Calculated properties

Compound & Symmetry & System & observed & Functional & Volume per atom [Å^3/atom] \\
\hline
hexagonal Sr₂Ge & P6₃/mmc & - & Sr2Ge (Pnma): volume = 33.67 Å³/atom (diffraction) & SevenNet-0 (machine-learned potential) & 32.7 \\
tetragonal SnGeTiSiO₈ & I-4m2 & at 10 GPa & - & PBEsol & 10.2 \\
monoclinic GeSi₃O₈ & C2 & -2.25% biaxial strain in the (001) plane & - & SevenNet-0+D3(BJ) (machine-learned potential) & 13.4 \\
orthorhombic Co₄HfNbSi₄ & Cmmm & - & - & PBE & 13.2 \\
Ca2HgSb & Fm-3m & +2% biaxial strain in the (111) plane & - & PET-OMat-S (machine-learned potential) & 29.0 \\
monoclinic Ta₃NbO₁₀ & Pm & +2% biaxial strain in the (001) plane & - & SevenNet-l3i5 (machine-learned potential) & 14.6 \\
InSc3O6 & R3 & - & - & PBEsol & 11.9 \\
ScPbSe2I & I-4m2 & - & - & r2SCAN & 34.8 \\
trigonal BaAg₂S₂ & P-3m1 & - & volume = 23.97 Å³/atom (diffraction) & PBEsol & 23.0 \\
Ta4BC & P4/nbm & - & - & PET-OMAD-S (machine-learned potential) & 13.0 \\
Ag2PdAl & P3m1 & at 2.5 GPa & - & r2SCAN & 15.8 \\
hcp Pt & P63/mmc & - & Pt (Fm-3m): volume = 15.08 Å³/atom (diffraction) & PET-OMat-S (machine-learned potential) & 15.7 \\
tetragonal ScGaN₂ & P4/mmm & -2.4% uniaxial strain along [100] & - & PET-OMAD-S (machine-learned potential) & 10.3 \\
cubic In₄PAs₃ & P-43m & +1.6% uniaxial strain along [111] & - & r2SCAN & 28.0 \\
rhombohedral InAlO₃ & R3m & - & - & LDA & 11.5 \\
MgCd2HgTe4 & Amm2 & - & - & PET-MAD-S 1.6 (machine-learned potential) & 34.9 \\
monoclinic In₂GaAlSb₄ & Cm & +3% biaxial strain in the (001) plane & - & MACE-MPA-0 (machine-learned potential) & 33.8 \\
monoclinic Hf₂TiMoSi₂ & P2₁/m & +1.2% biaxial strain in the (010) plane & - & PBE & 17.2 \\
WMo2ReS8 & P3m1 & +1% biaxial strain in the (0001) plane & - & PBE+D3(BJ) & 17.4 \\
tetragonal BaPd₂CSe & P4mm & - & - & LDA & 18.3 \\
PbSi3 & P-4m2 & - & - & revPBE & 25.3 \\
tetragonal Fe₂Co₂Pd & I4mm & - & - & LDA & 11.4 \\
hexagonal TiO₂ & P6₂22 & - & TiO2 (P42/mnm): volume = 10.41 Å³/atom (diffraction) & Buckingham (force field) & 21.4 \\
hexagonal AgZnN & P6₃/mmc & - & - & PBE & 14.0 \\
hexagonal BaInNH₂ & P-6m2 & - & - & rev-vdW-DF2 & 22.0 \\
tetragonal SiGe₅N₈ & I-4 & - & - & PET-OMAD-S (machine-learned potential) & 11.0 \\
monoclinic SnPtSe₄ & C2/m & -1.2% biaxial strain in the (100) plane & - & PBE+D3(BJ) & 22.9 \\
orthorhombic FeSbAs & Pmn2₁ & +0.5% biaxial strain in the (001) plane & - & PET-OMAD-S (machine-learned potential) & 17.2 \\
HfZrO4 & Pc & -2% biaxial strain in the (100) plane & - & LDA & 10.9 \\
tetragonal BaCrSb₂ & I4/mmm & at 6 GPa & - & PBE & 26.9 \\
3C-SiC & - & - & volume = 10.35 Å³/atom (diffraction) & RPBE & 10.6 \\
trigonal InGaAs₂ & P3m1 & - & - & PET-MAD-S 1.6 (machine-learned potential) & 25.7 \\